Task: estimate the DFT-PBE result for In replacing Si (site 1 of 2) in LuSi2NbO8 [I-4m2] (1-in-8 replacement).
Answer: a 6.684 Å, unit-cell edge length c 6.124 Å, average bond length at the dopant site (4 nearest neighbors) 2.001 Å and ΔV_atom/V_atom 3.332 %

Q: What does DFT (LDA) give for Zn replacing Ga (5-fold site) in YPtGa3 [I-4m2] (1-in-15 replacement)?
A: The DOS within ~0.4 eV of EF is 0.421 states/eV per atom.

Q: What does DFT-r2SCAN give for the (010) surface of KSb2 [C2/m] (6.3 Å film)?
A: The γ_surf is 0.34 J m⁻².

Measurements on Y2O3 (Ia-3) find a volume of 14.89 Å³/atom (diffraction).
Q: What does SevenNet-0 (machine-learned potential) give for A-type yttrium sesquioxide [P-3m1]?
A: The mean atomic volume is 13.9 Å³ per atom.

Task: estimate the DFT-PBEsol result for the (100) face of CsCNS [Pnma] (7.9 Å thick layer).
Answer: electron affinity χ 1.30 eV

Task: estimate the PET-OMat-S (machine-learned potential) result for the (10-10) face of L11 CoPt [R-3m] (5.5 Å thick layer).
Answer: γ_surf 2.13 J m⁻²

Q: What does DFT (LDA) give for a 2D sheet of zirconium(IV) telluride (ZrTe2) [P-3m1] (2-layer stack)?
A: The DOS within ~0.2 eV of EF is 0.325 states/eV per atom.

When Ta (bcc, Im-3m) is measured, the mean surface energy is 2.9 J/m² (value for 0 K).
Q: What does EAM (force field) give for the (001) surface of Ta [Im-3m] (13.3 Å film)?
A: The γ_surf is 2.28 J m⁻².

Task: estimate the PET-MAD-S 1.6 (machine-learned potential) result for the (10-10) face of ScAlN2 [R-3m] (3.5 Å thick layer).
Answer: γ_surf 2.44 J m⁻²

Task: estimate the PBE+D3 result for the (010) surface of Cd3HgS2Se2 [Cm] (4.3 Å film) (remark: doubtful: it includes the strain energy of another functional's geometry).
Answer: γ_surf 0.36 J m⁻²

Task: estimate the DFT-PBE result for Zn replacing Pt (6-fold site) in BaPt5 [P6/mmm] (Zn doping level: 3.33%) (remark: doubtful: the average over energy may be far from the value at the Fermi level itself, and can even change the other way).
Answer: DOS within ~0.4 eV of EF 0.715 states/eV per atom

Task: estimate the PBE+D3(BJ) result for Ge substituting for Ga (site 1 of 4) in Ga4Se3S [P3m1] (1 in 16).
Answer: a 3.756 Å, unit-cell edge length c 15.73 Å, average bond length at the dopant site (4 nearest neighbors) 2.533 Å and ΔV_atom/V_atom 0.770 %

Q: What does r2SCAN+rVV10 give for a 2D sheet of GeCrTe3 [R-3] (2-layer stack)?
A: The largest atomic spin magnetic moment is 3.270 μB.

Q: What does PET-OMat-S (machine-learned potential) give for MgCuAg [Imma]?
A: The isotropic shear modulus μ (Hill approximation) is 27.87 GPa, the VRH-averaged elastic modulus E is 74.69 GPa, the highest phonon frequency at q = 0 for the cell used in the calculation is 274.2 cm^-1, the VRH Poisson's ratio is 0.340, the longitudinal sound velocity vl (polycrystalline) is 4.244 km/s and the polycrystalline transverse sound velocity is 2.090 km/s.

Q: What does PET-OMat-S (machine-learned potential) give for a neutral N interstitial in rock-salt ZrN [Fm-3m] (32-atom cell, N-rich)?
A: The E_f is 2.87 eV.

Task: estimate the DFT-r2SCAN result for NaHg2 [P6/mmm].
Answer: DOS within ~0.2 eV of EF 0.337 states/eV per atom and average Fermi velocity 9.452 10⁵ m/s

Q: What does PBEsol+D3(BJ) give for Pb substituting for In in AuInGa [F-43m] (1 in 8) (remark: doubtful: it includes the strain energy of another functional's geometry)?
A: The energy of substitution is 0.49 eV.

Q: What does PBE+D3(BJ) give for a 2D sheet of 3R-moly disulfide [R3m] (2-layer stack) (remark: doubtful)?
A: The me* is 0.76 m₀.

Task: estimate the PBE+D4 result for the (100) face of Zn5S2Se3 [I-4m2] (8.0 Å thick layer) (remark: doubtful: it includes the strain energy of another functional's geometry).
Answer: γ_surf 0.56 J m⁻²

Q: What does revPBE give for Hf6Al2CN [C2/m] (remark: doubtful: it includes the strain energy of another functional's geometry)?
A: The ΔHf is -0.75 eV per atom.

Task: estimate the DFT-PBEsol result for a (111)-oriented slab of RuGe2 (roughly 14 Å in thickness, outermost Ge sites occupied by Ir).
Answer: WF 5.64 eV

Q: What does DFT-PBEsol give for MgHg3O4 [P3m1]?
A: The ΔHf is -0.79 eV per atom.

Task: estimate the DFT-PBEsol result for the (111) face of TaRu3 [Pm-3m] (4.5 Å thick layer).
Answer: γ_surf 2.60 J m⁻²

Q: What does DFT-r2SCAN give for the (10-11) surface of Ta2NbC3 [P-62m] (10.0 Å film)?
A: The WF is 4.73 eV.